Calculated properties

Pb2ZrTiO6 (Amm2, orthorhombic), uniaxial strain ∥ [100]: -1%
functional: LDA
lattice constant a: 3.946 Å
lattice constant b: 7.954 Å
lattice constant c: 8.301 Å
density: 8.279 g/cm³
mean distance to the nearest neighbour: 2.026 Å
shortest distance from Zr to its first shell of neighbours: 1.967 Å

KLaCrO3 (C2, monoclinic), +0.8% (001) biaxial strain
functional: PBEsol
lattice constant a: 5.309 Å
lattice constant b: 12.48 Å
lattice constant c: 3.568 Å
density: 5.272 g/cm³
mean distance to the nearest neighbour: 2.109 Å
shortest distance from Cr to its first shell of neighbours: 1.927 Å

FeNi6Al (P4/mmm)
functional: PBE
lattice constant a: 5.021 Å
lattice constant c: 3.560 Å
density: 8.047 g/cm³
mean distance to the nearest neighbour: 2.496 Å

Co3C (Pnma, orthorhombic), uniaxial strain ∥ [100]: -1.2%
functional: PBEsol
lattice constant a: 4.819 Å
lattice constant b: 6.609 Å
lattice constant c: 4.380 Å
density: 8.992 g/cm³
mean distance to the nearest neighbour: 1.922 Å
shortest distance from C to its first shell of neighbours: 1.899 Å
observed: Co3C (Pnma): a = 4.993, b = 6.707, c = 4.444 Å (diffraction reference data, on the paper's own axes); unstrained Co3C (Pnma): density = 8.098 g/cm³ (X-ray)

Y6NiI10 (P-1, triclinic), uniaxial strain ∥ [001]: +1.5%
functional: PBEsol
lattice constant a: 7.480 Å
lattice constant b: 9.407 Å
lattice constant c: 9.579 Å
density: 5.085 g/cm³
mean distance to the nearest neighbour: 2.892 Å
shortest distance from Y to its first shell of neighbours: 2.632 Å
observed: Y6NiI10 (P-1): a = 7.57 Å (single crystal, 293 K, single-crystal X-ray diffraction, on the paper's own axes)

AuCuSnBi (P2/m, monoclinic)
functional: PBE
lattice constant a: 5.352 Å
lattice constant b: 4.447 Å
lattice constant c: 7.700 Å
density: 10.66 g/cm³
mean distance to the nearest neighbour: 2.757 Å
β of the conventional cell: 90.09 °

SnGe3 (P3m1, trigonal)
functional: PBE
lattice constant a: 4.219 Å
lattice constant c: 6.972 Å
density: 5.199 g/cm³
mean distance to the nearest neighbour: 2.551 Å

NbTaRuCo5 (Pmm2, orthorhombic)
functional: r2SCAN
lattice constant a: 3.644 Å
lattice constant b: 3.661 Å
lattice constant c: 7.314 Å
density: 11.39 g/cm³
mean distance to the nearest neighbour: 2.554 Å
shortest distance from Nb to its first shell of neighbours: 2.550 Å

In2GaP2As (Imm2)
functional: PBEsol
lattice constant a: 4.104 Å
lattice constant b: 12.27 Å
lattice constant c: 5.811 Å
density: 4.950 g/cm³
mean distance to the nearest neighbour: 2.437 Å

KLaHf2O6 (I-42m, tetragonal)
functional: PBEsol
lattice constant a: 5.688 Å
lattice constant c: 8.323 Å
density: 7.783 g/cm³
mean distance to the nearest neighbour: 2.179 Å
shortest distance from K to its first shell of neighbours: 2.744 Å
longest distance from K to its first shell of neighbours: 3.524 Å

MgZnO2 (R3m), at 2 GPa
functional: PBEsol
lattice constant a: 3.216 Å
lattice constant c: 31.36 Å
density: 4.316 g/cm³
mean distance to the nearest neighbour: 1.963 Å
shortest distance from O to its first shell of neighbours: 1.956 Å
longest distance from O to its first shell of neighbours: 1.973 Å

Si3C2Ge (P3m1, trigonal)
functional: PBEsol
lattice constant a: 3.073 Å
lattice constant c: 19.05 Å
density: 3.857 g/cm³
mean distance to the nearest neighbour: 2.052 Å

EuLa3Pt2Al14 (Imm2, orthorhombic)
functional: PBE+U
lattice constant a: 6.185 Å
lattice constant b: 6.193 Å
lattice constant c: 21.88 Å

Hf3TiO8 (Immm, orthorhombic), uniaxial strain ∥ [100]: +1.5%
functional: PBEsol
lattice constant a: 6.370 Å
lattice constant b: 6.690 Å
lattice constant c: 6.702 Å
density: 8.271 g/cm³
mean distance to the nearest neighbour: 2.012 Å
shortest distance from Ti to its first shell of neighbours: 1.982 Å

TaWC2 (R-3m)
functional: PBE
lattice constant a: 3.135 Å
lattice constant c: 15.31 Å
density: 14.87 g/cm³
mean distance to the nearest neighbour: 2.209 Å

HfVO4 (P21), spins ferromagnetic
functional: PBE
lattice constant a: 4.943 Å
lattice constant b: 5.047 Å
lattice constant c: 5.113 Å
density: 7.750 g/cm³
mean distance to the nearest neighbour: 1.985 Å
β of the conventional cell: 99.64 °

LiMoPO5 (Pnma), +1% biaxial strain in the (100) plane
functional: LDA
lattice constant a: 7.262 Å
lattice constant b: 6.571 Å
lattice constant c: 7.330 Å
density: 4.061 g/cm³
mean distance to the nearest neighbour: 1.685 Å
shortest distance from Mo to its first shell of neighbours: 1.882 Å

EuPd4Bi12 (Im-3, cubic)
functional: PBE+U
lattice constant a: 10.02 Å

GeSi2O6 (C2, monoclinic), uniaxial strain ∥ [100]: +1.6%
functional: PBEsol
lattice constant a: 8.798 Å
lattice constant b: 4.907 Å
lattice constant c: 5.486 Å
density: 3.152 g/cm³
mean distance to the nearest neighbour: 1.639 Å
shortest distance from O to its first shell of neighbours: 1.623 Å

ScNiO3 (P4mm, tetragonal), pressure: 3 GPa
functional: PBEsol
lattice constant a: 3.559 Å
lattice constant c: 4.019 Å
density: 4.946 g/cm³
mean distance to the nearest neighbour: 1.894 Å

In5P4As (Imm2)
functional: PBE
lattice constant a: 4.247 Å
lattice constant b: 21.23 Å
lattice constant c: 5.999 Å
density: 4.745 g/cm³
mean distance to the nearest neighbour: 2.589 Å

KHgSb (P6_3/mmc, hexagonal)
functional: PBEsol
lattice constant a: 4.802 Å
lattice constant c: 10.14 Å
density: 5.930 g/cm³
mean distance to the nearest neighbour: 3.100 Å
shortest distance from Sb to its first shell of neighbours: 2.772 Å
longest distance from Sb to its first shell of neighbours: 2.772 Å
observed: a = 4.78, c = 10.22 Å (powder diffraction)

HgZnTe2 (P3m1), +1.5% biaxial strain in the (0001) plane
functional: PBE
lattice constant a: 4.593 Å
lattice constant c: 7.407 Å
density: 6.396 g/cm³
mean distance to the nearest neighbour: 2.749 Å
shortest distance from Te to its first shell of neighbours: 2.686 Å
longest distance from Te to its first shell of neighbours: 2.864 Å

WMo3S5Se3 (Pm, monoclinic), uniaxial strain ∥ [010]: +3%
functional: PBE+D3(BJ)
lattice constant a: 5.496 Å
lattice constant b: 3.294 Å
lattice constant c: 12.36 Å
density: 6.450 g/cm³
mean distance to the nearest neighbour: 2.426 Å
shortest distance from S to its first shell of neighbours: 2.386 Å

HfZr2Ni3Al3 (Amm2, orthorhombic)
functional: PBE
lattice constant a: 3.507 Å
lattice constant b: 11.88 Å
lattice constant c: 6.894 Å
density: 7.146 g/cm³
mean distance to the nearest neighbour: 2.577 Å
shortest distance from Hf to its first shell of neighbours: 2.702 Å

Hf3SeS5, sheet
functional: PBEsol
lattice constant a: 6.250 Å
mean distance to the nearest neighbour: 2.539 Å
height between the outermost atoms: 3.059 Å

ilmenite-type ZnGeO3 (R-3, rhombohedral), pressure: 4.5 GPa
functional: PBEsol
lattice constant a: 4.954 Å
lattice constant c: 13.67 Å
density: 6.376 g/cm³
mean distance to the nearest neighbour: 1.891 Å
shortest distance from Ge to its first shell of neighbours: 1.869 Å
longest distance from Ge to its first shell of neighbours: 1.934 Å
observed: ZnGeO3 (ilmenite type, high-pressure phase, R-3): a = 4.957, c = 13.86 Å

CoNiSb6 (C2/m)
functional: PBE
lattice constant a: 12.95 Å
lattice constant b: 9.179 Å
lattice constant c: 9.182 Å
density: 7.279 g/cm³
mean distance to the nearest neighbour: 2.550 Å
β of the conventional cell: 134.9 °

PbSe, sheet
functional: PBEsol
lattice constant a: 4.320 Å
mean distance to the nearest neighbour: 2.788 Å
height between the outermost atoms: 2.837 Å

orthorhombic BaTiO3
functional: PBEsol
lattice constant a: 3.954 Å
lattice constant b: 5.655 Å
lattice constant c: 5.672 Å
density: 6.106 g/cm³
mean distance to the nearest neighbour: 2.072 Å
shortest distance from Ba to its first shell of neighbours: 2.753 Å
observed: a = 3.99, b = 5.669, c = 5.682 Å (diffraction, on the paper's own axes); BaTiO3 (phase not stated): density = 6.017 g/cm³ (annealed commercial powder, X-ray diffraction)

CuInSe2 (R3m, rhombohedral)
functional: PBE
lattice constant a: 4.157 Å
lattice constant c: 20.40 Å
density: 5.489 g/cm³
mean distance to the nearest neighbour: 2.502 Å
shortest distance from Cu to its first shell of neighbours: 2.435 Å
longest distance from Cu to its first shell of neighbours: 2.568 Å
observed: CuInSe2 (chalcopyrite, I-42d): density = 5.77 g/cm³

MnFeNi6 (P4/mmm, tetragonal), +0.8% (001) biaxial strain
functional: LDA
lattice constant a: 3.481 Å
lattice constant c: 13.70 Å
density: 9.264 g/cm³
mean distance to the nearest neighbour: 2.433 Å
shortest distance from Fe to its first shell of neighbours: 2.424 Å
longest distance from Fe to its first shell of neighbours: 2.461 Å